DFT results

Calculations on InCo3Fe2 (C2/m) with DFT-LDA yield an average DOS within approximately ±0.2 eV of the Fermi level of 0.905 states/eV per atom, a spin polarization near the Fermi level of -54.15 % and a maximum atom-resolved spin moment of 2.512 μB.
Calculations on Cu4SmLaMg2 (P-6m2) with HSE yield a calculated band-gap energy of 0.00 eV.
With r²SCAN, we obtain for AgLaBaS3 (Cmcm) a formation enthalpy of -1.95 eV/atom.
Calculations on cubic VSrO3 (Pm-3m) with GGA-PBEsol yield an average DOS within approximately ±0.2 eV of the Fermi level of 0.315 states/eV per atom.
With HSE, we obtain for Sn2MnTe4 (C2/m) (spins parallel) a calculated band-gap energy of 0.00 eV.
Calculations on Rb2MgCdF6 (Fm-3m) (+2% biaxial strain in the (001) plane, other dimensions held) with r²SCAN (remark: doubtful: two programs disagree under PBEsol) yield a hole effective mass mh* harmonically averaged over directions of 2.895 mₑ.
Calculations on B19 VPt (Pmma) (+3.6% uniaxial strain along [100]) with DFT-LDA (remark: doubtful: the average over energy may be far from the value at the Fermi level itself, and can even change the other way) yield an average DOS within approximately ±0.2 eV of the Fermi level of 1.028 states/eV per atom.
Calculations on YTiPt2 (P4/mmm) (on the lattice of YHfPt2) with GGA-PBEsol yield a calculated band-gap energy of 0.00 eV.
Calculations on TaHfAlO6 (P4_2nm) (in the unit cell of AlGeTaO6) with mBJ yield a calculated band-gap energy of 4.50 eV.
Calculations on AlCo3Ta2 (P4/mmm) with r²SCAN yield a mean atomic volume of 13.0 Å³/atom.
Calculations on MoGd2O2 (I4/mmm) ([001] axis strained by +2%, remaining dimensions unchanged) with HSE yield a maximum atom-resolved spin moment of 6.864 μB.
Calculations on AuRu5 (P4/mmm) with GGA-PBEsol yield a lowest zone-center optical phonon frequency (negative if imaginary) of 81.33 cm⁻¹.
In experiments on MnTe (P63/mmc), the ordered moment is 4.62 μB (for Mn, at 2 K, by neutron diffraction, on a single crystal). Calculations on MnTe (F-43m) with r²SCAN yield a maximum atom-resolved spin moment of 4.517 μB and an orbital moment of the most magnetic element of 0.012 μB.
Calculations on beta-NaFeO2-type MgSiN2 (under 2 GPa pressure) with GGA-PBEsol yield a mean atomic volume of 10.5 Å³/atom.
Calculations on VCo (Pm-3m) ([110] axis strained by +1%, remaining dimensions unchanged) with PBEsol+SOC yield an average DOS within approximately ±0.2 eV of the Fermi level of 1.081 states/eV per atom, a maximum atom-resolved spin moment of 1.185 μB and a largest magnitude of the atomic orbital moment μL of 0.038 μB.
With MACE-MPA-0 (machine-learned potential), we obtain for CuAg5Ni4 (P4/mmm) a formation enthalpy of 0.26 eV/atom.
Calculations on RhC6N6H3 (P-31m) (-2.4% biaxial strain in the (0001) plane) with GGA-PBEsol (remark: doubtful) yield a hole effective mass mh* harmonically averaged over directions of 2.691 mₑ.
With r2SCAN+rVV10, we obtain for TaNbRu4 (P-3m1) (on the lattice of TaNbCo4) a calculated band-gap energy of 0.00 eV.
Calculations on FeRuSr2S6 (C2/m) with r²SCAN yield an average DOS within approximately ±0.2 eV of the Fermi level of 0.606 states/eV per atom, a spin polarization near the Fermi level of -22.71 % and a maximum atom-resolved spin moment of 3.301 μB.
When Ar (fcc, Fm-3m) is measured, the exciton binding energy is 2.36 eV (Wannier series Rydberg, fitted for n >= 2). When Ar (solid, Fm-3m) is measured, the refractive index is 1.29 (at 488 nm, 60 K). Calculations on hcp Ar (P6_3/mmc) with HSE06+BSE yield an exciton binding energy (lowest direct state) of 2.433 eV, a photon energy of the first optically allowed exciton resonance of 7.766 eV and a refractive index at 589 nm including excitonic effects of 1.385.
Calculations on C10H6P4O4 (Fmmm) with r2SCAN+D3(BJ) yield a CBM effective mass of 0.18 mₑ.
Calculations on PtBaP6 (C2/m) with TASK yield a hole effective mass mh* harmonically averaged over directions of 0.265 mₑ.
With GGA-PBEsol, we obtain for SnFe2Zr (Fm-3m) a formation enthalpy of -0.32 eV/atom.
With MACE-MPA-0 (machine-learned potential), we obtain for GaCu2Mn (P4/mmm) (remark: not the ground state) a lowest zone-center optical phonon frequency (negative if imaginary) of 127.3 cm⁻¹.